orthorhombic Pt₃Pd₃CoMn (Pmm2) was studied in GGA-PBE, where its crystallographic density Dx equals 14.26 g/cm3, its average nearest-neighbor distance equals 2.738 Å, its lattice parameter along the a axis equals 3.894 Å, its b-axis length equals 3.894 Å, its c equals 7.819 Å and its mean distance d_avg of the 12 nearest atoms from the Pt site equals 2.757 Å.
Within GGA-PBE, tetragonal ordered Sr₀.₅Ba₀.₅ZrO₃ (I4̄2m) is found to have a crystallographic density Dx of 5.726 g/cm3, an average nearest-neighbor distance of 2.234 Å, a lattice parameter along the a axis of 5.883 Å, a c of 8.437 Å and a mean distance d_avg of the 4 nearest atoms from the Ba site of 2.800 Å.
orthorhombic Zn₂CaNSb (Pmmm) was studied in GGA-PBEsol, where its crystallographic density Dx equals 5.830 g/cm3, its average nearest-neighbor distance equals 2.329 Å, its lattice parameter along the a axis equals 3.322 Å, its b-axis length equals 4.930 Å, its c equals 5.332 Å and its mean distance d_avg of the 4 nearest atoms from the N site equals 2.123 Å.
Within GGA-PBE, orthorhombic RuIrGe₂ (Pmc2₁) is found to have a crystallographic density Dx of 11.96 g/cm3, an average nearest-neighbor distance of 2.500 Å, a lattice parameter along the a axis of 3.096 Å, a b-axis length of 6.610 Å, a c of 5.948 Å and a mean distance d_avg of the 10 nearest atoms from the Ru site of 2.737 Å.
Within GGA-PBEsol, Cd4Be2S3Se3 (P3m1) is found to have a crystallographic density Dx of 4.919 g/cm3, an average nearest-neighbor distance of 2.368 Å, a lattice parameter along the a axis of 3.947 Å, a c of 20.03 Å and a mean distance d_avg of the 4 nearest atoms from the Be site of 2.318 Å.
ZrW2N3 (P-3m1) was studied in GGA-PBEsol, where its crystallographic density Dx equals 13.14 g/cm3, its average nearest-neighbor distance equals 2.159 Å, its lattice parameter along the a axis equals 3.085 Å, its c equals 7.678 Å and its mean distance d_avg of the 6 nearest atoms from the W site equals 2.176 Å.
Within GGA-PBEsol, cubic Mg₄GeBr₄ (P4̄3m) is found to have a crystallographic density Dx of 3.112 g/cm3, an average nearest-neighbor distance of 2.733 Å, a lattice parameter along the a axis of 6.392 Å and a mean distance d_avg of the 5 nearest atoms from the Mg site of 2.790 Å.
orthorhombic ordered GeIn₀.₅Ga₁.₅S₄ (C222) was studied in GGA-PBE, where its crystallographic density Dx equals 4.322 g/cm3, its average nearest-neighbor distance equals 2.463 Å, its lattice parameter along the a axis equals 7.453 Å, its b-axis length equals 10.02 Å, its c equals 7.468 Å and its mean distance d_avg of the 6 nearest atoms from the In site equals 2.649 Å.
Within GGA-PBEsol, monoclinic Pt₃FeB₄ (Cm) is found to have a crystallographic density Dx of 14.14 g/cm3, an average nearest-neighbor distance of 2.008 Å, a lattice parameter along the a axis of 6.827 Å, a b-axis length of 6.351 Å, a c of 3.916 Å and a conventional-cell β of 108.9 deg.
Within GGA-PBEsol, tetragonal ordered In₀.₅Al₀.₅N (P4̄m2) is found to have a crystallographic density Dx of 5.520 g/cm3, an average nearest-neighbor distance of 1.975 Å, a lattice parameter along the a axis of 3.296 Å, a c of 4.703 Å and a mean distance d_avg of the 4 nearest atoms from the N site of 2.030 Å.
Within GGA-PBE, orthorhombic CuAuO (Cmme) is found to have a crystallographic density Dx of 9.599 g/cm3, an average nearest-neighbor distance of 1.946 Å, a lattice parameter along the a axis of 6.239 Å and a c of 4.391 Å.
rhombohedral ordered Cd₀.₅Mg₀.₅S₀.₅Se₀.₅ (R3m) was studied in GGA-PBEsol, where its crystallographic density Dx equals 4.074 g/cm3, its average nearest-neighbor distance equals 2.518 Å, its lattice parameter along the a axis equals 4.149 Å, its c equals 20.32 Å and its mean distance d_avg of the 4 nearest atoms from the Mg site equals 2.510 Å.
Within GGA-PBEsol, BP (Fm-3m) is found to have a crystallographic density Dx of 3.511 g/cm3, an average nearest-neighbor distance of 2.146 Å, a lattice parameter along the a axis of 4.292 Å and a min. NN distance for B of 2.146 Å. Measurements on BP (zincblende, F-43m) find a density of 2.9693 g/cm³.
rock-salt ErS was studied in GGA-PBE (remark: not the ground state), where its crystallographic density Dx equals 7.665 g/cm3, its average nearest-neighbor distance equals 2.785 Å, its lattice parameter along the a axis equals 5.569 Å and its mean distance d_avg of the 6 nearest atoms from the Er site equals 2.785 Å. In the lab, it shows a density of 8.38 g/cm³ and a = 5.424 Å.
rhombohedral Sc₂Sb₂Te₃ (R3̄m) was studied in PBE+D3(BJ), where its crystallographic density Dx equals 6.061 g/cm3, its average nearest-neighbor distance equals 2.938 Å, its lattice parameter along the a axis equals 3.825 Å, its c equals 46.47 Å and its mean distance d_avg of the 12 nearest atoms from the Sb site equals 3.515 Å.
Within GGA-PBEsol, tetragonal ordered Hg₀.₅Cd₀.₅Se₀.₅Te₀.₅ (P4/mmm) is found to have a crystallographic density Dx of 8.696 g/cm3, an average nearest-neighbor distance of 2.912 Å, a lattice parameter along the a axis of 4.118 Å, a c of 5.850 Å and a mean distance d_avg of the 6 nearest atoms from the Cd site of 2.916 Å.
tetragonal CaBeO₂ (I4̄2d) was studied in GGA-PBEsol, where its crystallographic density Dx equals 3.346 g/cm3, its average nearest-neighbor distance equals 1.827 Å, its lattice parameter along the a axis equals 5.020 Å, its c equals 6.387 Å and its mean distance d_avg of the 4 nearest atoms from the Ca site equals 2.298 Å.
Within rev-vdW-DF2, monoclinic Sn₂ZrSe₆ (C2/m) is found to have a crystallographic density Dx of 5.677 g/cm3, an average nearest-neighbor distance of 2.717 Å, a lattice parameter along the a axis of 14.12 Å, a b-axis length of 3.827 Å, a c of 8.909 Å and a conventional-cell β of 102.9 deg.
Within GGA-PBE, PdCu5Sn2 (Pmm2) is found to have a crystallographic density Dx of 9.186 g/cm3, an average nearest-neighbor distance of 2.674 Å, a lattice parameter along the a axis of 4.406 Å, a b-axis length of 5.591 Å, a c of 4.854 Å and a mean distance d_avg of the 12 nearest atoms from the Cu site of 2.756 Å.
orthorhombic MoO₂ (Pbcn) (under 5 GPa pressure) was studied in GGA-PBE, where its crystallographic density Dx equals 6.573 g/cm3, its average nearest-neighbor distance equals 1.994 Å and its min. NN distance for Mo equals 1.994 Å. As measured, MoO2 (P21/c) at ambient pressure has a density of 6470 kg/m³ (298 K).
tetragonal Co₇Fe (P4/mmm) was studied in GGA-PBEsol, where its crystallographic density Dx equals 9.252 g/cm3, its average nearest-neighbor distance equals 2.445 Å, its lattice parameter along the a axis equals 3.472 Å, its c equals 6.975 Å and its mean distance d_avg of the 12 nearest atoms from the Fe site equals 2.471 Å.
zinc-blende InSb (F-43m) (+1% uniaxial strain along [110]) was studied in GGA-PBE, where its crystallographic density Dx equals 5.353 g/cm3, its average nearest-neighbor distance equals 2.874 Å, its shortest Sb nearest-neighbour distance equals 2.874 Å, its largest Sb–ligand distance in the first coordination shell equals 2.882 Å and its average lateral strain equals -0.271 %. When unstrained InSb (F-43m) is measured, the density is 5.77 g/cm³ (300 K).
Within r²SCAN, LiNi3Cu3Ga (Amm2) is found to have a crystallographic density Dx of 8.154 g/cm3, an average nearest-neighbor distance of 2.479 Å, a lattice parameter along the a axis of 4.092 Å, a b-axis length of 5.041 Å, a c of 8.755 Å and a mean distance d_avg of the 12 nearest atoms from the Ga site of 2.524 Å.
Within GGA-PBEsol, InGaAlP3 (C222) is found to have a crystallographic density Dx of 3.851 g/cm3, an average nearest-neighbor distance of 2.397 Å, a lattice parameter along the a axis of 5.586 Å, a b-axis length of 16.84 Å and a c of 5.584 Å.
trigonal ScGdO₃ (P3m1) was studied in GGA-PBE, where its crystallographic density Dx equals 6.394 g/cm3, its average nearest-neighbor distance equals 2.179 Å, its lattice parameter along the a axis equals 3.585 Å, its c equals 5.836 Å and its mean distance d_avg of the 7 nearest atoms from the Gd site equals 2.385 Å. Experimentally, ScGdO3 (perovskite, Pnma) has a density of 6.638 g/cm³ (from unit-cell volume).
Within GGA-PBEsol, IrNiGeSi (Pm) is found to have a crystallographic density Dx of 10.53 g/cm3, an average nearest-neighbor distance of 2.372 Å, a lattice parameter along the a axis of 5.221 Å, a b-axis length of 3.523 Å, a c of 6.031 Å and a conventional-cell β of 90.12 deg.
Within GGA-PBE, trigonal Cd₂BaP₂ (P3̄m1) is found to have a crystallographic density Dx of 5.370 g/cm3, an average nearest-neighbor distance of 2.807 Å, a lattice parameter along the a axis of 4.457 Å, a c of 7.622 Å and a mean distance d_avg of the 4 nearest atoms from the P site of 2.712 Å. As measured, it has a = 4.402 Å (powder, Guinier X-ray diffraction).
Within GGA-PBE, beta-Si₃N₄ (initial space group P63/m) is found to have a crystallographic density Dx of 3.134 g/cm3, an average nearest-neighbor distance of 1.744 Å, a lattice parameter along the a axis of 7.661 Å, a c of 2.925 Å and a min. NN distance for Si of 1.742 Å. Experimentally, Si3N4 (P63/m) has a density of 3.1 g/cm³ (β, ceramic, hot-pressed) and a = 7.607, c = 2.909 Å (β, hexagonal).
Within GGA-PBE, cubic TlMgH₃ (Pm3̄m) (+1% biaxial strain parallel to (110)) is found to have a crystallographic density Dx of 5.749 g/cm3, an average nearest-neighbor distance of 2.192 Å, a shortest Tl nearest-neighbour distance of 2.844 Å, a largest Tl–ligand distance in the first coordination shell of 2.884 Å and an out-of-plane strain ε⊥ for the (110) orientation of -0.421 %.
InAlPSb (Pmm2) was studied in GGA-PBE, where its crystallographic density Dx equals 4.373 g/cm3, its average nearest-neighbor distance equals 2.550 Å, its lattice parameter along the a axis equals 4.246 Å, its b-axis length equals 4.323 Å, its c equals 6.093 Å and its mean distance d_avg of the 4 nearest atoms from the In site equals 2.706 Å.
Within GGA-PBEsol, rhombohedral PdFe (R3̄m) is found to have a crystallographic density Dx of 10.18 g/cm3, an average nearest-neighbor distance of 2.642 Å, a lattice parameter along the a axis of 2.668 Å, a c of 12.88 Å and a min. NN distance for Pd of 2.642 Å.
Within GGA-PBEsol, tetragonal Ag₂Lu (I4/mmm) is found to have a crystallographic density Dx of 11.08 g/cm3, an average nearest-neighbor distance of 2.945 Å, a lattice parameter along the a axis of 3.602 Å, a c of 9.022 Å and a mean distance d_avg of the 10 nearest atoms from the Lu site of 2.973 Å. In the lab, it shows a = 3.628, c = 9.113 Å (MoSi2 type).